Computed values

HSE06 hybrid DFT predicts that Mg$_{2}$SiS$_{4}$ in No. 164 (-1% [11$\bar{2}$0] uniaxial strain) has a mean transverse strain of 0.310 %.
DFT (PBEsol) predicts that Ba$_{4}$GeBr$_{10}$ in No. 87 (remark: doubtful) has a hole mass (harmonic mean over directions) of 0.907 m_e.
r2SCAN meta-GGA gives Fe2RuMn3Ni2 in R3m (remark: doubtful) a magnetic moment of 2.16 μB/atom.
HSE06 hybrid DFT gives GaLiGeSe$_{4}$ in No. 82 a formation energy of -0.73 eV/atom.
r2SCAN meta-GGA gives ZnSnSb2 in I-42d (+1.6% uniaxial strain along [110]) an energy relative to the unstrained cell of 1.720 meV/atom and a uniaxial stress, positive in tension of 1.090 GPa.
r²SCAN+SOC predicts that Li6TaBiO8 in Fmm2 (-3% uniaxial strain along [010]) has an electron effective mass of 1.13 m_e.
r2SCAN meta-GGA gives HfTa$_{3}$O$_{8}$ in No. 13 a formation energy of -2.82 eV/atom.
MACE-MPA-0 (machine-learned potential) predicts that ZnNi$_{2}$Mn in No. 166 (remark: not the ground state) has a volume of 12.2 Å³/atom.
DFT (PBEsol) predicts that CuMo$_{2}$Ti$_{3}$ in No. 123 (remark: without LO-TO splitting) has a highest zone-center phonon of 288 cm-1.
r2SCAN meta-GGA predicts that Ga$_{2}$IrHf$_{6}$ in No. 189 (pressurized to 8 GPa) has a volume of 18.6 Å³/atom.
mBEEF gives Co3Al2Si in P4/mmm (no spin) (remark: doubtful: it includes the strain energy of another functional's geometry) an energy relative to the ferromagnetic start of 98.23 meV per Co atom.
r2SCAN meta-GGA predicts that Ni$_{6}$CrGe in No. 123 has a magnetic moment of 0.31 μB/atom.
DFT (PBEsol) gives NbCuSe$_{3}$ in No. 148 a reflectance at 589 nm of 45.95 %, an extinction coefficient at 589 nm of 2.477, a refractive index at 193 nm of 1.928 and an extinction coefficient at 193 nm of 1.802.
PET-MAD-S 1.6+D3(BJ) (machine-learned potential) gives C$_{6}$H$_{2}$F$_{4}$O$_{2}$ in No. 14 (under biaxial strain of +3% in the (010) plane, other dimensions fixed) a lowest optical phonon at the zone centre (negative if imaginary) of 38.69 cm⁻¹.
DFT-LDA predicts that IrNb$_{5}$ in No. 65 has a density of states within about 0.2 eV of the Fermi level of 0.606 states/eV per atom.
optB88-vdW gives SnGa$_{2}$BaO$_{6}$ in No. 123 (remark: doubtful: it includes the strain energy of another functional's geometry) a formation energy of -1.84 eV/atom.
LAK predicts that Hf$_{4}$Ge$_{3}$Sn in No. 35 (remark: doubtful: it includes the strain energy of another functional's geometry) has a formation energy of -0.22 eV/atom.
DFT (PBEsol) predicts that rhombohedral TbOF has a largest spin moment on one atom of 5.817 μB.
MACE-MPA-0 (machine-learned potential) predicts that WMg$_{3}$N$_{4}$ in No. 121 has a formation energy of -0.91 eV/atom.
BEEF-vdW predicts that CuFe$_{3}$ in No. 221 (remark: doubtful) has an elastic constant C44 of 80.53 GPa, a Poisson's ratio (Hill average) of 0.397, a longitudinal speed of sound in a polycrystal of 4.875 km/s, a transverse speed of sound in a polycrystal of 2.017 km/s and an elastic Debye temperature of 296.7 K.
DFT (PBEsol) gives HgCu$_{2}$SiSeS$_{2}$Te in No. 8 (+2% [001] uniaxial strain) (remark: doubtful: the gap is so narrow that the bands may be inverted) a hole mass (harmonic mean over directions) of 0.649 m_e.
vdW-DF-cx gives RuBi4Br2 in I4/m (+1% biaxial strain in the (110) plane) (remark: doubtful: the cells may differ in a second way, such as a distortion that only some of them made, so their differences needn't come from the stated change) a hole mass (harmonic mean over directions) of 2.715 m_e.
HSE06 hybrid DFT predicts that FeTi$_{4}$Zr$_{2}$As$_{2}$ in No. 38 has a density of states within about 0.2 eV of the Fermi level of 0.633 states/eV per atom.
MS0 predicts that PbHf2ZrO7 in P21/m has a theoretical smallest direct gap of 3.705 eV.
MS0 gives NaCl-type zirconium monosulfide a mean Fermi velocity of 8.103 10⁵ m/s and an energy relative to the P4/nmm structure of 141.4 meV/atom.
WC predicts that PbSiGe$_{6}$ in No. 82 has a density of states within about 0.2 eV of the Fermi level of 0.028 states/eV per atom.
HISS gives melilite-type MnSr$_{2}$Ge$_{2}$OS$_{6}$ (FM ordering) a magnetic moment of 0.42 μB/atom.
DFT (PBEsol) predicts that FeRe$_{7}$ in No. 225 has a density of states within about 0.2 eV of the Fermi level of 0.886 states/eV per atom, a spin polarisation near the Fermi level of -13.91 %, a shear modulus (Hill average) of 183.7 GPa, a Young's modulus (Hill average) of 473.2 GPa, an elastic constant C11 of 548.0 GPa and an elastic constant C12 of 283.7 GPa.
rVV10 predicts that C$_{2}$H$_{6}$O$_{6}$ in No. 14 has a formation energy of -1.09 eV/atom. In experiments on C2H6O6 (P21/c), the formation enthalpy is -1426 kJ/mol (298 K, combustion calorimetry).
HSE06 hybrid DFT predicts that cubic K2TeBr6 in Fm-3m has a volume of 35.7 Å³/atom. When it is measured, the volume is 34.47 Å³/atom (diffraction).
DFT (PBEsol) gives Cs$_{2}$ReF$_{6}$ (cesium hexafluororhenate(IV)) in No. 164 (ε$_{biax}$ = -0.75% in the (0001) plane) a volume of 18.5 Å³/atom.
HSE06 hybrid DFT predicts that Pt$_{2}$SnHfS$_{8}$ in No. 10 (at the lattice parameters of TiSnPt$_{2}$S$_{8}$) (remark: doubtful) has a theoretical smallest direct gap of 1.393 eV.